DFT results

HSE gives a substitutional Ga impurity at the Bi site (Ga_Bi) (site 1 of 2) in rhombohedral barium bismuthate in #148 (site fraction 1/6) a calculated largest eigenvalue gap in the neighborhood of the Fermi level of 0.641 eV and a calculated energy of the lowest unoccupied state relative to the highest occupied state of 0.415 eV.

r²SCAN predicts that Zr₅Te₄ in #87 has a cell parameter a of 10.86 Å and a unit cell dimension c of 11.64 Å. Experimentally, it has a = 10.766, c = 3.842 Å (293 K, diffraction).

HSE predicts that Sc₃Zr₃MnAs₂ in #157 has a density of electronic states g(E) within roughly 0.4 eV on either side of the Fermi level of 0.880 states/eV per atom.

rVV10 gives a substitutional Au impurity at the In site (Au_In) (site 2 of 2) in ε-indium monoselenide (site fraction 1/16) (remark: doubtful) a ΔE_sub of 1.59 eV.

DFT-LDA predicts that the (010) surface of SrBiO2Cl in P21/m (6.3 Å film) has a calculated band gap Eg of 3.25 eV. As measured, bulk SrBiO2Cl (Cmcm) has a band gap of 3.5 eV (powder).

DFT-LDA predicts that a sheet of MoReSe4 in Pmmn (4 layers) has a workfunction of 4.48 eV.

HSE predicts that the (100) surface of BaCu2GaS4 in I-42m (9.5 Å film) (remark: doubtful: the cell's symmetry or starting geometry may have kept it from a lower structure) has a workfunction of 5.73 eV.

AM05 gives hexagonal tantalum disilicide a calculated band gap Eg of 0.00 eV. When it is measured, the band gap is 0 eV (a metal, no gap).

r²SCAN gives a neutral Zn vacancy (site 4 of 5) in Hg3Zn5S6Se2 in P3m1 (48-atom cell, from the pure elements) an energy of formation of 3.36 eV.

DFT-LDA predicts that a neutral Ge vacancy defect (Vac_Ge) in YNiGe in #62 (24-atom simulation cell) has a density of electronic states g(E) within roughly 0.4 eV on either side of the Fermi level of 0.611 states/eV per atom.

GGA-PBEsol gives a neutral Se vacancy defect (Vac_Se) (3-fold site) in In₅Se₈ in #119 (26-atom simulation cell) a density of electronic states g(E) within roughly 0.4 eV on either side of the Fermi level of 0.154 states/eV per atom.

rev-vdW-DF2 predicts that GeBi₂Se₄ in #160 has a calculated band gap Eg of 0.31 eV.